PBEsol run on Cu2ZnGeS3Te (Cm, No. 8), +4.5% shear strain between [001] and [010] (remark: without LO-TO splitting) finished: highest zone-center phonon frequency = 349 cm-1
PET-OMat-S (machine-learned potential) run on Mg2NbIn (P4/mmm, No. 123) finished: lowest optical phonon at the zone centre (negative if imaginary) = 159.1 cm⁻¹
HSE06 run on RbK2NaBr4 (P2/m, No. 10) finished: volume = 36 Å³/atom
PET-OMAD-S (machine-learned potential) run on MgLa2HfO6 (R-3, No. 148) finished: elastic constant C44 = 59.61 GPa, Poisson's ratio (Hill average) = 0.262, longitudinal speed of sound in a polycrystal = 5.253 km/s, transverse speed of sound in a polycrystal = 2.984 km/s, elastic Debye temperature = 417.9 K
PBEsol run on LaRu2Ga2C (P4/mmm, No. 123) finished: calculated band gap = 0.0 eV
r2SCAN run on HgPbS2 (P-4m2, No. 115) finished: highest zone-centre vibration of the computed cell = 261.4 cm⁻¹
PBEsol run on W8AlC3 (P422) finished: volume = 13 Å³/atom
r²SCAN+rVV10 run on WO3 (P-421m, No. 113), -0.75% biaxial strain in the (100) plane finished: volume = 13 Å³/atom; vs experimental value: unstrained WO3 (P21/c): volume 13.22 Å³/atom (diffraction)
PET-MAD-S 1.6 (machine-learned potential) run on TlAlPAs (P-4m2, No. 115) finished: volume = 25 Å³/atom
r2SCAN run on InGa2As3 (P63mc, No. 186) finished: volume = 25 Å³/atom
Stillinger-Weber (force field) run on Zn4SSe2Te (Pmm2, No. 25) finished: volume = 24 Å³/atom
HSE06 run on Ta2Zr2VN5 (P-6m2, No. 187) finished: calculated band gap = 0.0 eV
r2SCAN run on VNbWC3 (I4mm, No. 107), +1.5% uniaxial strain along [100], other dimensions held finished: mean distance to the nearest neighbour = 2.100 Å, shortest distance from Nb to its first shell of neighbours = 2.105 Å, longest distance from Nb to its first shell of neighbours = 2.312 Å
HSE06 run on MoCuAl2 (P4/mmm, No. 123) (remark: without LO-TO splitting) finished: highest zone-center phonon frequency = 370 cm-1
B3PW91 run on B2AsN (P-4m2), at 4 GPa finished: calculated band gap = 1.2 eV
HSE06 run on BaSr3Ca2O6 (C2/m, No. 12) (remark: doubtful: it includes the strain energy of another functional's geometry) finished: energy of mixing from SrCaO2 and BaSrO2 in the P4/mmm structure = 3.524 meV/atom
PET-OMat-S (machine-learned potential) run on ordered Ga0.625Al0.375Sb (P3m1, No. 156) finished: elastic constant C44 = 23.93 GPa, Poisson's ratio (Hill average) = 0.244, Vickers hardness (empirical estimate) = 4.182 GPa, longitudinal speed of sound in a polycrystal = 4.113 km/s, transverse speed of sound in a polycrystal = 2.393 km/s, elastic Debye temperature = 254.1 K
r2SCAN run on BVO4 (I41/amd, No. 141) finished: mean electron effective mass = 4.21 m_e
LDA+SOC run on TaO (R-3m, No. 166), on the lattice of VO (remark: without LO-TO splitting) finished: highest zone-center phonon frequency = 745 cm-1
r2SCAN run on TaSi (I41md), on the lattice of TaAs finished: lowest optical phonon at the zone centre (negative if imaginary) = 96.55 cm⁻¹
r2SCAN run on InGaAlN3 (P3m1), -2% biaxial strain in the (11-20) plane finished: strain normal to the (11-20) plane = 1.396 %
GFN1-xTB (tight binding) run on Si7C (Amm2, No. 38), +3.38% shear strain between [100] and [001] (remark: doubtful: this method may have relaxed the cell to another structure than the given one) finished: lowest optical phonon at the zone centre (negative if imaginary) = 95.05 cm⁻¹
LDA run on Pb4CdTe5 (R-3m) finished: calculated smallest direct gap = 0.598 eV
HSE06 run on Cs2Na2HgAs2 (R-3m, No. 166) finished: density = 4.026 g/cm³, mean distance to the nearest neighbour = 2.993 Å, lattice constant a = 5.463 Å, lattice constant c = 31.70 Å, mean distance from the Cs site to its 10 nearest neighbours = 3.845 Å
SevenNet-l3i5+D3(BJ) (machine-learned potential) run on CdN6 (C2, No. 5), -1.2% uniaxial strain along [100] finished: energy relative to the unstrained cell = 0.234 meV/atom, uniaxial stress, positive in tension = -0.450 GPa
BEEF-vdW run on Ga4CN2O (I-42m, No. 121) finished: calculated smallest direct gap = 1.514 eV
LDA run on Rb2Ga2SeTe3 (C2, No. 5) finished: hole mass (harmonic mean over directions) = 0.412 m_e
RS-DDH run on Be3N2 (P63/mmc), -1.2% biaxial strain in the (0001) plane finished: calculated smallest direct gap = 6.770 eV; vs experimental value: Be3N2 (Ia-3): band gap 3.8 eV (film, ellipsometry)
r2SCAN run on ordered MgSe0.25Te0.75 (R3m, No. 160), -0.8% biaxial strain in the (0001) plane finished: strain normal to the (0001) plane = 0.612 %
optPBE-vdW run on CrZnAl2 (I-4m2, No. 119), on the lattice of WZnAl2 finished: density of states within about 0.2 eV of the Fermi level = 0.759 states/eV per atom, mean Fermi velocity = 2.958 10⁵ m/s, spin polarisation near the Fermi level = 2.36 %, largest spin moment on one atom = 1.863 μB
PBEsol run on NaK2Br3 (I4/mmm, No. 139), on the lattice of NaK2Cl3 finished: calculated band gap = 4.5 eV
BLYP run on CsTlIn2Cl4 (P2/m, No. 10) (remark: doubtful) finished: mean electron effective mass = 0.52 m_e